Simulation summary

rhombohedral ordered Mg0.5Cd0.5HfO3 (space group R3) by HSE06@PBE => theoretical minimum direct band gap 5.166 eV
trigonal YAl2Ge2 (space group P-3m1) by PET-OMAD-S (machine-learned potential) => mean atomic volume 20.3 Å³ per atom; vs experiment: volume = 20.52 Å³/atom (diffraction)
monoclinic NbReS2Te2 (space group Pm) by PET-MAD-S 1.6 (machine-learned potential) (remark: doubtful: it includes the strain energy of another functional's geometry) => formation energy per atom -0.50 eV atom⁻¹
graphite (carbon) (space group P63/mmc), under biaxial strain of -2.4% in the (0001) plane, other dimensions fixed by GFN1-xTB (tight binding) => lowest ω_opt(Γ) (< 0 if imaginary) 21.50 cm-1
tetragonal lead titanate, biaxially strained by -1.5% in the (001) plane by r2SCANh (remark: doubtful: the step to a band edge, which was taken from another method's bands, may not hold here) => theoretical minimum direct band gap 3.993 eV
trigonal MoSnSi (space group P3212) by MACE-MPA-0 (machine-learned potential) => bulk elastic modulus 182 GPa
B2NP (space group P-6m2) by LDA => mean atomic volume 11.8 Å³ per atom
trigonal Al2CS (space group P3m1), biaxially strained by -0.8% in the (11-20) plane by MACE-MPA-0 (machine-learned potential) => mean atomic volume 15.5 Å³ per atom
Sr2CdReO6 (space group Fm-3m) by PBE => formation energy per atom -2.00 eV atom⁻¹
monoclinic ordered YSc0.5In0.5N2 (space group P2/m) by PBEsol => electron band mass 0.26 m₀
fluorite-type cobalt disilicide by PBEsol => DOS within ~0.2 eV of EF 0.341 states/eV per atom, average electron speed at the Fermi level 7.549 10⁵ m/s
hexagonal Ta3Al3C5 (space group P63/mmc) by PBE => formation energy per atom -0.33 eV atom⁻¹
β-silicon nitride (space group P63/m), uniaxially strained by +1.2% along [1-100] by GFN1-xTB (tight binding) => electron band mass 1.26 m₀; vs experiment: Si3N4 (amorphous): electron mass = 0.5 m_e (film, approximate value)
nickel by PBE => mean atomic volume 11.0 Å³ per atom; vs experiment: volume = 10.94 Å³/atom (293 K, diffraction)
trigonal Cu2ScGaO4 (space group P-3m1) by GW (G₀W₀@PBE) => theoretical band gap Eg 1.96 eV
monoclinic ordered Sc0.4Ga0.2Al0.4N (space group C2/m) by PBE => mean atomic volume 10.0 Å³ per atom